First-principles data

Calculations on rock-salt VC (Fm-3m) (under 6 GPa pressure) with GFN1-xTB (tight binding) (remark: without LO-TO splitting) yield a highest zone-center phonon of 458 cm-1.
Calculations on Zn<sub>2</sub>NCl (P3m1) with vdW-DF-cx (remark: without LO-TO splitting) yield a highest zone-center phonon of 592 cm-1.
With PET-OMat-S+D3(BJ) (machine-learned potential), we obtain for GaAlBi<sub>2</sub> intermetallic (P-4m2) (+2% axial strain along [001] at fixed cross-section) (remark: without LO-TO splitting) a highest zone-center phonon of 287 cm-1.
With MACE-MPA-0 (machine-learned potential), we obtain for SnSi<sub>4</sub>Ge<sub>5</sub> (Imm2) (remark: without LO-TO splitting) a highest zone-center phonon of 308 cm-1.
Calculations on Pb2HfTiO6 (P4mm) with SevenNet-0 (machine-learned potential) (remark: without LO-TO splitting) yield a highest zone-center phonon of 737 cm-1.
With PW91, we obtain for AlB2-type HfB<sub>2</sub> (P6/mmm) (under biaxial strain of +1.6% in the (0001) plane) (remark: without LO-TO splitting) a highest zone-center phonon of 732 cm-1.
Measurements on NbS2 (3-layer polytype, R3m) at ambient pressure find a highest zone-centre phonon of 450 cm⁻¹ (Raman spectroscopy). With GFN1-xTB (tight binding), we obtain for 2H-NbS<sub>2</sub> (under 6 GPa pressure) (remark: without LO-TO splitting) a highest zone-center phonon of 387 cm-1.
Calculations on K5AgTe3 (P-62m) with r2SCAN+rVV10 (remark: without LO-TO splitting) yield a highest zone-center phonon of 149 cm-1.
Calculations on MgAg3 (P63/mmc) (on the lattice of MgCd3) with PBE (remark: without LO-TO splitting) yield a highest zone-center phonon of 127 cm-1.
With PBEsol, we obtain for a 2D sheet of GeSe (uniaxial strain ε<sub>xx</sub> = +1.5%, x ∥ shortest lattice vector) (remark: without LO-TO splitting) a highest zone-center phonon of 238 cm-1.
With GFN1-xTB (tight binding), we obtain for GeSi4C5 (I-4) (remark: without LO-TO splitting) a highest zone-center phonon of 738 cm-1.
With LDA, we obtain for a 2D sheet of GeBi<sub>2</sub>Te<sub>4</sub> (remark: without LO-TO splitting) a highest zone-center phonon of 160 cm-1.
Measurements on Si0.5Ge0.5 (diamond-type random alloy, Fd-3m) find a highest zone-centre phonon of 490 cm⁻¹ (film, 300 K, Raman scattering). Calculations on SiGe (P-6m2) with r2SCAN (remark: without LO-TO splitting) yield a highest zone-center phonon of 471 cm-1.
With PET-MAD-S 1.6+D3(BJ) (machine-learned potential), we obtain for In<sub>3</sub>GaSe<sub>3</sub>S (P3m1) (under biaxial strain of -1.5% in the (0001) plane) (remark: without LO-TO splitting) a highest zone-center phonon of 297 cm-1.
With SevenNet-0+D3(BJ) (machine-learned potential), we obtain for CSiO<sub>4</sub> (P-6m2) (remark: without LO-TO splitting) a highest zone-center phonon of 1272 cm-1.
With PBE, we obtain for CSi2O6 (C222) (remark: without LO-TO splitting) a highest zone-center phonon of 1238 cm-1.